LDA predicts that tetragonal SnSi₅ (I4̄m2, No. 119) has an average volume per atom of 22 Å³ per atom.
AK13 predicts that SnPtS4 (P-3m1) has a hole conductivity effective mass (directional harmonic mean) of 1.163 m_0.
r2SCAN gives MnP-type nickel germanide (+0.8% biaxial strain in the (010) plane) a calculated electronic band gap of 0.0 eV.
LDA gives YGaAl3N5 (Imm2) (+1% biaxial strain in the (100) plane) an average volume per atom of 12 Å³ per atom.
BEEF-vdW gives Ra2YAsO6 (Fm-3m) a bulk elastic modulus of 128 GPa.
PET-OMAD-S+D3(BJ) (machine-learned potential) gives monoclinic In₄Se₃S (Cm, No. 8) a bulk elastic modulus of 35 GPa.
PBEsol predicts that rhombohedral Mn₃Pt (R3̄m, No. 166) has an average volume per atom of 12 Å³ per atom. Experimentally, Mn3Pt (Pm-3m) has a volume of 14.08 Å³/atom (diffraction).
r2SCAN gives In5P2Sb3 (R3m) (remark: without LO-TO splitting) a highest Γ-point phonon frequency of 306 1/cm.
r2SCAN predicts that Ti (P6/mmm) (+2.4% uniaxial strain along [1-100], other dimensions held) has a min. optical phonon freq. at Γ (imag. as negative) of 119.9 1/cm.
r2SCAN predicts that orthorhombic PtNi₅ (Cmmm, No. 65) has a calculated electronic band gap of 0.0 eV.
LDA+U+SOC predicts that tetragonal Ag₂CoSiO₄ (I4̄2m, No. 121) has a total magnetic moment per atom of 0.4 μB per atom.
PET-MAD-S 1.6 (machine-learned potential) predicts that tetragonal Ta₃Al₂ (P4/mbm, No. 127) has an elastic constant C44 of 136.7 GPa, a ν_VRH of 0.225, a longitudinal wave speed cL in a polycrystal of 5.229 km/s, an aggregate shear-wave velocity VS of 3.113 km/s and a Debye temperature from elastic constants of 400.8 K.
PBEsol predicts that orthorhombic V₅Mo₃ (Cmmm, No. 65) has a min. optical phonon freq. at Γ (imag. as negative) of 152.9 1/cm, a dimensionless electron–phonon coupling λel-ph of 0.549 and a conduction-electron mean free path at room temperature of 5.053 nm.
MACE-MPA-0 (machine-learned potential) predicts that orthorhombic CaNiAg (Imma, No. 74) has an E_form of -0.2 eV/atom.
SCAN predicts that tetragonal Ba₂Cd₂P₂O (I4/mmm, No. 139) (remark: doubtful: the gap is so narrow that the bands may be crossed or inverted) has a calculated smallest valence-to-conduction band gap at the same k-point of 0.169 eV.
TM gives tetragonal Ga₂AlP₂Sb (I4̄m2, No. 119) (at 4.5 GPa) (remark: doubtful: the cell may not be fully relaxed) an average volume per atom of 21 Å³ per atom.